Simulation summary

At the hybrid DFT (HSE06) level, half-Heusler AsCoTi (at 12 gigapascals) shows a calculated smallest direct gap of 2.881 eV.

At the SCAN+rVV10 level, orthorhombic AuClCs2 in Cmcm, #63 (remark: doubtful: it includes the strain energy of another functional's geometry) shows a formation energy of -1.33 eV per atom.

According to DFT (LDA), rhombohedral AlCZr2 in R-3m, #166 has a density of states within about 0.2 eV of the Fermi level of 0.370 states/eV per atom and a mean Fermi velocity of 4.460 10⁵ m/s.

According to DFT (LDA), tetragonal Sr2SiO4 (distrontium silicate) in I4/mmm, #139 has a calculated smallest direct gap of 4.600 eV.

At the hybrid DFT (HSE06) level, tetragonal Nb3Zr5 in P4/mmm, #123 (remark: doubtful: it includes the strain energy of another functional's geometry) shows a formation energy of 0.19 eV per atom.

At the DFT (r2SCAN) level, tetragonal Ag2Rh3Zn in P4/mmm, #123 (keeping the Ag2Cu3Zn lattice) shows a net magnetic moment of 0.25 μB per atom.

At the hybrid DFT (HSE06) level, tetragonal FeInRh2 in P4/mmm, #123 (at 12 gigapascals) (remark: without LO-TO splitting) shows a highest zone-center phonon frequency of 283 cm⁻¹.

At the PET-OMat-S (machine-learned potential) level, tetragonal CoCuSn4 in P4/mmm, #123 (remark: without LO-TO splitting) shows a highest zone-center phonon frequency of 166 cm⁻¹.

At the DFT (r2SCAN) level, cubic AlMo2W in Fm-3m, #225 shows a density of 10.85 g/cm³, a mean distance to the nearest neighbour of 2.715 Å, a lattice constant a of 6.271 Å and a mean distance from the Mo site to its 8 nearest neighbours of 2.715 Å.

According to DFT (r2SCAN), orthorhombic AuSn2 in Pnnm, #58 (ε_biax = +4.5% in the (010) plane) has a volume of 26.0 Å³ per atom. When unstrained AuSn2 (Pbca) is measured, the volume is 23.72 Å³/atom (diffraction).

At the DFT (r2SCAN) level, cubic Al6BGaN8 in F-43m, #216 (at 3 gigapascals) shows a lowest optical phonon at the zone centre (negative if imaginary) of 202.7 cm⁻¹, a mean lattice thermal conductivity at 300 K of 36.78 W/(m K) and a mean lattice thermal conductivity at 300 K with a single isotope of each element of 37.62 W/(m K).

At the hybrid DFT (HSE06) level, monoclinic HfMg2O4 in C2/m, #12 shows a calculated band gap of 5.55 eV.

At the PET-OMat-S (machine-learned potential) level, monoclinic Ag5Ba2LaSSe5 in Cm, #8 (ε_biax = -1% in the (010) plane) shows an energy relative to the unstrained cell of 1.343 meV/atom and a mean in-plane stress, positive in tension of -0.814 GPa.

According to r2SCAN+SOC, orthorhombic AuCu4Sn3 in Pmm2, #25 (remark: doubtful: it includes the strain energy of another functional's geometry) has a formation energy of 0.06 eV per atom.

At the SCAN level, BeMg4Se5 in I-4 (remark: doubtful: it includes the strain energy of another functional's geometry) shows a formation energy of -1.32 eV per atom.

At the DFT (r2SCAN) level, orthorhombic Al2Ti in Cmmm, #65 shows a volume of 15.7 Å³ per atom. In the lab, it shows a volume of 16.09 Å³/atom (diffraction).

According to DFT-PBEsol, rhombohedral AgAl4Si in R-3m, #166 has a resistivity times mean free path, ρλ (in the basal plane) of 11.05 10⁻¹⁶ Ω m², a resistivity times mean free path, ρλ (along c) of 31.09 10⁻¹⁶ Ω m², a Poisson's ratio (Hill average) of 0.323, a longitudinal speed of sound in a polycrystal of 5.913 km/s, a transverse speed of sound in a polycrystal of 3.022 km/s and an elastic Debye temperature of 383.9 K.

At the hybrid DFT (HSE06) level, ScVN2 in R-3m (on the lattice of ScTiN2) shows a lowest optical phonon at the zone centre (negative if imaginary) of 181.3 cm⁻¹.

At the HSEsol level, tetragonal Ca2LiNSe in P4/mmm, #123 (keeping the LiCa2NTe lattice) shows a calculated band gap of 1.82 eV.

At the r2SCAN+rVV10 level, monoclinic CoSi2Zr2 in C2/m, #12 (under uniaxial strain of +0.8% in the [010] direction) shows a density of states within about 0.2 eV of the Fermi level of 0.664 states/eV per atom, an energy relative to the unstrained cell of 0.582 meV/atom and a uniaxial stress, positive in tension of 1.555 GPa.

According to PET-OMAD-S (machine-learned potential), orthorhombic MoNb in Cmm2, #35 (remark: without LO-TO splitting) has a highest zone-center phonon frequency of 239 cm⁻¹.

At the PET-OMat-S (machine-learned potential) level, orthorhombic AlIn3P3Sb in Pmm2, #25 (remark: without LO-TO splitting) shows a highest zone-center phonon frequency of 380 cm⁻¹.

According to DFT (r2SCAN), ZnCd2Se3 in P3m1 has a calculated smallest direct gap of 1.105 eV. In experiments on ZnCd2Se3 (alloy, P63mc), the band gap is 1.99 eV (295 K, photoluminescence).

According to DFT-PBEsol, monoclinic PtZn5 in P2/m, #10 has a density of states within about 0.4 eV of the Fermi level of 0.251 states/eV per atom and a highest zone-centre vibration of the computed cell of 213.8 cm⁻¹.